Simulation summary

MgZnS2 (I-42d)
functional: DFT (PBEsol)
calculated bandgap: 2.7 eV

moissanite-6H (silicon carbide), +2.4% biaxial strain in the (0001) plane, other dimensions held
functional: GW (G₀W₀@HSE06)
calculated bandgap: 3.0 eV
lab value: unstrained SiC (6H, P63mc): band gap = 3.0 eV (UV-Vis-NIR transmission)

CuHfInPd (F-43m), +4.5% biaxial strain in the (110) plane
functional: hybrid DFT (HSE06)
density of states within about 0.2 eV of the Fermi energy: 0.310 states/eV per atom
mean carrier speed at the Fermi energy: 5.832 10⁵ m/s
E(ε) − E(0): 44.67 meV atom⁻¹
average in-plane normal stress (+ tensile, − compressive): 8.322 GPa

LuCoZn (Imma), on the lattice of ScCoZn
functional: WC
density of states within about 0.2 eV of the Fermi energy: 0.584 states/eV per atom

CdHg₂MgSe₄ (I-42m)
functional: DFT (r2SCAN)
CBM effective mass: 0.07 m_0

Bi₂CaO₆Sr (R3), -0.75% biaxial strain in the (10-10) plane
functional: DFT (r2SCAN)
c lattice constant: 14.44 angstrom
density ρ: 7.047 g/cm^3
mean nearest-neighbour distance: 2.179 angstrom
shortest Sr–neighbor distance in the first coordination shell: 2.485 angstrom
maximum first-shell bond length around strontium: 2.758 angstrom
strain component in the direction normal to (10-10): 0.639 %

D1a Ni₄W, +1.2% uniaxial strain along [110]
functional: MEAM (force field)
lowest optical-branch frequency at the BZ center (negative for an imaginary mode): 185.4 cm-1

BeMg₂P₂ (P3m1)
functional: PET-OMAD-S (machine-learned potential)
c44: 18.88 GPa
polycrystalline Poisson's ratio ν (Hill average): 0.298
polycrystalline longitudinal sound velocity: 6.557 km/s
transverse sound velocity vt of the polycrystalline aggregate: 3.514 km/s
Debye characteristic temperature from elastic data: 450.5 K

Pt₂RhZn₃ (P4/mmm)
functional: r2SCAN+rVV10
density of states within about 0.2 eV of the Fermi energy: 0.207 states/eV per atom

VGeBi (I4mm)
functional: DFT (r2SCAN)
lowest optical-branch frequency at the BZ center (negative for an imaginary mode): 60.05 cm-1

Al₃PSb₂ (P3m1), +1.6% uniaxial strain along [0001], other dimensions held
functional: mTASK
calculated bandgap: 1.7 eV

CuRuScZr (F-43m), on the lattice of ScZrRuIr
functional: revTPSS
remark: doubtful
mean carrier speed at the Fermi energy: 4.118 10⁵ m/s

GeSiZr₄ (I422)
functional: DFT (r2SCAN)
ρab (phonon-limited, 300 K): 33.12 μΩ·cm
phonon contribution to the c-axis resistivity at 300 K: 12.61 μΩ·cm
λep: 0.244
electron mean free path λ (300 K): 9.235 nm

BiLuO₆Ra₂ (Fm-3m)
functional: DFT (PBEsol)
CBM effective mass: 0.25 m_0

BaSnSb2O8 (P-3m1)
functional: PBEsol+D3(BJ)
remark: doubtful
reciprocal of the direction-averaged inverse hole effective mass: 1.985 m_0

GeIr₃ (I4/mcm)
functional: MS1
density of states within about 0.4 eV of the Fermi energy: 0.569 states/eV per atom